When tin tungstate (Pnna) is calculated with r2SCAN, the volume is 14 Å³/atom. As measured, it has a volume of 13.65 Å³/atom (diffraction).

We ran r2SCAN on NiMn2O6 (P-31m) and found that its volume is 9 Å³/atom.

When KLiPbO2 (C2/m) is calculated with r2SCAN+rVV10, the volume is 17 Å³/atom.

When a disordered solid solution of In0.5Pb0.5Te (Fm-3m) is calculated with r2SCAN+rVV10, the volume is 32 Å³/atom.

When a disordered solid solution of Hf0.5Re0.5 (P63/mmc) is calculated with r2SCAN (remark: The cell didn't keep the structure that is given, since the atoms of one kind of site moved 0.43 Å together, its atoms lie 0.41 Å (rms) from their sites and it was strained by 11%, so its values are those of a distorted form), the volume is 18 Å³/atom.

We ran r2SCAN on Y4C5 (Pbam) and found that its volume is 16 Å³/atom.

We ran r2SCAN+U+rVV10 on Fe2Cl3F (C2/m) and found that its volume is 21 Å³/atom.

When BaSr2MgSi2O8 (P-3m1) is calculated with r2SCAN, the volume is 13 Å³/atom.

We ran r2SCAN on Bi7Ta3O18 (P1) and found that its volume is 15 Å³/atom. Measurements on it find a volume of 14.47 Å³/atom (293 K, diffraction).

When GaMoO4 (I41md) is calculated with r2SCAN+U, the volume is 11 Å³/atom.

When a random alloy of SnS1.256O0.744 (P-3m1) is calculated with r2SCAN+rVV10 (remark: The cell didn't keep the structure that is given, since its atoms lie 0.36 Å (rms) from their sites, so its values are those of a distorted form), the volume is 21 Å³/atom.

When a disordered solid solution of Dy0.25In0.75TaO4 (P2/c) is calculated with r2SCAN, the volume is 12 Å³/atom.

When a disordered solid solution of Cu0.375Ni0.625WO4 (P2/c) is calculated with r2SCAN+U, the volume is 11 Å³/atom.

We ran r2SCAN on a disordered solid solution of Pt3Ge0.75Al0.25 (I4/mcm) (remark: The cell didn't keep the structure that is given, since the atoms of one kind of site moved 0.17 Å together, so its values are those of a distorted form) and found that its volume is 15 Å³/atom.

We ran r2SCAN on a disordered solid solution of CuBSe1.25S0.75 (I-42d) and found that its volume is 16 Å³/atom.

We ran r2SCAN+rVV10 on Ca2GeI6 (P-31m) and found that its volume is 39 Å³/atom.

When Ag4(SO4)Te (P213) is calculated with r2SCAN, the volume is 17 Å³/atom.

When a disordered solid solution of Cu2HgSiSe2S2 (Pmn21) is calculated with r2SCAN, the volume is 21 Å³/atom.

When a disordered solid solution of Mn0.067Al0.933Sb (F-43m) is calculated with r2SCAN+rVV10, the volume is 29 Å³/atom.

We ran r2SCAN+U+rVV10 on FeTe2O5Br (P21/c) and found that its volume is 17 Å³/atom. Measurements on it find a volume of 16.67 Å³/atom (291 K, diffraction).

When a disordered solid solution of Mn0.5Fe0.5Pt (P4/mmm) is calculated with r2SCAN (remark: One of its two starts of the spins gave no result, and may have been far lower, so its energies are only upper limits), the volume is 14 Å³/atom.

We ran r2SCAN+rVV10 on a disordered solid solution of Ag0.133Pb0.867Se (Fm-3m) and found that its volume is 28 Å³/atom.

We ran r2SCAN on a disordered solid solution of Ru0.367Al0.633P (F-43m) and found that its volume is 19 Å³/atom.

When tantalum nickel sulfide (Cmcm) is calculated with r2SCAN+rVV10, the volume is 20 Å³/atom.